1. HfO6Sr2Ti (space group I4/m): SevenNet-0 (machine-learned potential) lowest optical phonon at the zone centre (negative if imaginary) -52.20 cm⁻¹
2. MgO4Zn3 (space group P3m1), under biaxial strain of +1% in the (0001) plane: rigid-ion Morse (force field) volume 12 Å³/atom
3. HfN8Si5 (space group Pm), under biaxial strain of +2.4% in the (001) plane: GGA-PBEsol longest distance from N to its first shell of neighbours 1.820 Å, strain normal to the (001) plane -1.882 %
4. I4Sn (space group P-43m): r2SCAN+D3(BJ) volume 47 Å³/atom; vs measured: I4Sn (Pa-3): volume = 46.07 Å³/atom (diffraction)
5. AsGa5P4 (space group R3m): MACE-MPA-0+D3(BJ) (machine-learned potential) elastic constant C44 35.76 GPa
6. orthorhombic BaO3Ti: GGA-PBEsol volume 13 Å³/atom; vs measured: volume = 12.85 Å³/atom (diffraction)
7. Cd2Ta2O7 (space group Fd-3m): PBE0@PBE computed band gap 4.3 eV; vs measured: band gap = 3.35 eV
8. Bi2PbTe4 (space group I-4m2), at 3 gigapascals: GFN1-xTB (tight binding) volume 31 Å³/atom
9. Ti4S5Se3 (space group P3m1), P3m1 order with 15% unlike pairs: GFN1-xTB (tight binding) (remark: doubtful: it relaxed to a cell whose proportions differ from the given one's by over 8%) volume 18 Å³/atom
10. B5N2As3 (space group Imm2): GFN1-xTB (tight binding) computed band gap 1.3 eV
11. CdMg2S3SeZn (space group Cm), under biaxial strain of +1.2% in the (001) plane: PBEsol+D3(BJ) volume 22 Å³/atom
12. Ge3SiSn4 (space group P3m1), under biaxial strain of +1.5% in the (0001) plane: GFN1-xTB (tight binding) volume 29 Å³/atom
13. CdZn3Te4 (space group Pm): GGA-PBEsol volume 29 Å³/atom
14. Ga7P4Sb3 (space group Cm), Cm ordering, 52% unlike pairs: GGA-PBE lattice constant a 13.62 Å, lattice constant b 4.109 Å, lattice constant c 12.26 Å, density 4.752 g/cm³, mean distance to the nearest neighbour 2.445 Å, β of the conventional cell 95.78 °
15. O3SrZr (space group P4/mbm): GGA-PBEsol computed smallest direct gap 3.398 eV
16. MoN3Ti2 (space group Immm): r²SCAN density of states within about 0.2 eV of the Fermi level 0.438 states/eV per atom
17. AlInN2 (space group P3m1): PET-OMat-S (machine-learned potential) volume 13 Å³/atom
18. Bi2FeO6Ru (space group R3), under biaxial strain of +2.4% in the (0001) plane: MACE-MPA-0 (machine-learned potential) (remark: not the ground state) volume 13 Å³/atom
19. GePt2Si (space group P4/mmm): GGA-PBE formation energy -0.2 eV/atom
20. BaMoO8P2 (space group C2/m), +2% strain applied along the [001] axis: GGA-PBEsol lattice constant a 8.371 Å, lattice constant b 5.231 Å, lattice constant c 7.923 Å, density 4.062 g/cm³, mean distance to the nearest neighbour 1.682 Å, shortest distance from Ba to its first shell of neighbours 2.810 Å; vs measured: BaMoO8P2 (C2/m): a = 8.211, b = 5.276, c = 7.816 Å (diffraction structure refinement, on the paper's own axes)
21. KEuHfWO6 (space group F-43m), at 1.5 GPa: GGA-PBEsol largest spin moment on one atom 6.729 μB
22. HgNPSi (space group P3m1): PET-OMat-S (machine-learned potential) lowest optical phonon at the zone centre (negative if imaginary) 64.14 cm⁻¹
23. AlCCrNb (space group P6_3mc): PET-OMat-S (machine-learned potential) formation energy -0.3 eV/atom
24. C2SiTa (space group P3m1): PET-OMat-S (machine-learned potential) lowest optical phonon at the zone centre (negative if imaginary) 40.62 cm⁻¹